Computed values

NiAs-type PtSn; HSEsol+SOC; V/N: 19.6 Å^3/atom [measured: volume 19.81 Å³/atom (diffraction)]
RbLaF4 (P4/mmm); PET-MAD-S 1.6 (machine-learned potential); isotropic shear modulus μ (Hill approximation): 28.15 GPa; E_Hill: 72.69 GPa; C11: 117.8 GPa; C12: 38.18 GPa; C13: 33.31 GPa; C33: 84.45 GPa
CaYPt2 (P4/mmm), +1.5% uniaxial strain along [001]; DFT (LDA); lowest optical phonon frequency at Γ (imaginary shown as negative): 76.65 cm^-1
Ti2PtNiGe2 (P-4m2); DFT-r2SCAN; V/N: 16.2 Å^3/atom
KAgC2 (P4/mmm), -2.25% biaxial strain in the (110) plane; DFT-HSE06; calculated E_g (direct): 3.516 eV; energy relative to the unstrained structure: 13.19 meV per atom; mean biaxial stress (tension positive): -4.040 GPa
In2Ga2AsP2Sb (P2); MACE-MPA-0 (machine-learned potential) (remark: without LO-TO splitting); highest phonon wavenumber at q = 0 (without LO–TO splitting): 307 cm^-1
Y2AgGa (P4/mmm); DFT-HSE06; calculated VBM–CBM gap: 0.00 eV
BaSrTi2O6 (Fm-3m); DD-RSH-CAM; calculated VBM–CBM gap: 4.25 eV [measured: Ba0.5Sr0.5TiO3 (alloy, Pm-3m): optical gap 3.05 eV (film, spin-coated at 5500 rpm on Si(100), annealed 850 C, reflectance Tauc plot)]
TiMoSi2 (Immm); DFT-PBEsol; electronic density of states near the Fermi level (within about 0.2 eV): 0.590 states/eV per atom; mean carrier speed at the Fermi energy: 5.004 10⁵ m/s; isotropic shear modulus μ (Hill approximation): 77.93 GPa; E_Hill: 203.9 GPa; ħω_p (directional average): 5.602 eV; direction-averaged resistivity scaling figure of merit (ρ_0λ): 8.856 10⁻¹⁶ Ω m²
ZrZnGa (F-43m), on the lattice of ZrCuGa; DFT-HSE06; electronic density of states near the Fermi level (within about 0.2 eV): 0.388 states/eV per atom; mean carrier speed at the Fermi energy: 6.569 10⁵ m/s
LaAu2Pb2 (I4/mmm); MS2 (remark: doubtful: it includes the strain energy of another functional's geometry); heat of formation: -0.34 eV atom⁻¹
SiGe7 (P-4m2), -2% uniaxial strain along [110]; DFT (LDA) (remark: without LO-TO splitting); highest phonon wavenumber at q = 0 (without LO–TO splitting): 393 cm^-1
Na3TaSSe3 (R3m); DFT-r2SCAN (remark: without LO-TO splitting); highest phonon wavenumber at q = 0 (without LO–TO splitting): 423 cm^-1
Mg3Zn3S2Se2Te2 (P1); DFT-PBEsol (remark: doubtful); ε_∞ (isotropic average): 6.178; polarization-averaged long-wavelength refractive index: 2.486
In3AuAs4 (I-42m); PET-OMAD-S (machine-learned potential); B_0: 57 GPa
IrAu3 (Pm-3m); SevenNet-0 (machine-learned potential); V/N: 17.1 Å^3/atom
Hf2GeN4 (I-42d), -1.2% uniaxial strain along [001]; DFT-r2SCAN; average transverse strain: 0.277 %
HfGe3Si2N8 (R3m); DFT-r2SCAN; harmonic average of the effective mass of holes over crystal directions: 0.693 m_e
ZnGa3Y4 (Imm2); vdW-DF2 (remark: doubtful: it includes the strain energy of another functional's geometry); heat of formation: -0.21 eV atom⁻¹
Si5C3Ge2 (I-4m2), -1.6% biaxial strain in the (001) plane; DFT-r2SCAN; V/N: 13.7 Å^3/atom
CaMg3Se4 (Pm-3m); PET-OMAD-S (machine-learned potential); polycrystalline transverse sound velocity: 3.070 km s⁻¹; θ_D from elastic constants: 363.6 K
TaNbN2 (P-6); DFT-PBEsol; V/N: 11.2 Å^3/atom
CoBi2O6 (P-31m), +2.4% uniaxial strain along [0001]; DFT-r2SCAN; energy relative to the unstrained structure: 2.321 meV per atom
c-boron nitride; r2SCAN+D3(BJ); V/N: 5.8 Å^3/atom [measured: volume 5.91 Å³/atom (diffraction)]